When monoclinic zirconium oxide (P2_1/c) is calculated with MVS, the calculated band gap is 4.35 eV. Experiment gives it a band gap of 5.5 eV.
We ran r2SCAN on Ba2PtNiSe6 (Fm-3m) and found that its calculated band gap is 0.00 eV.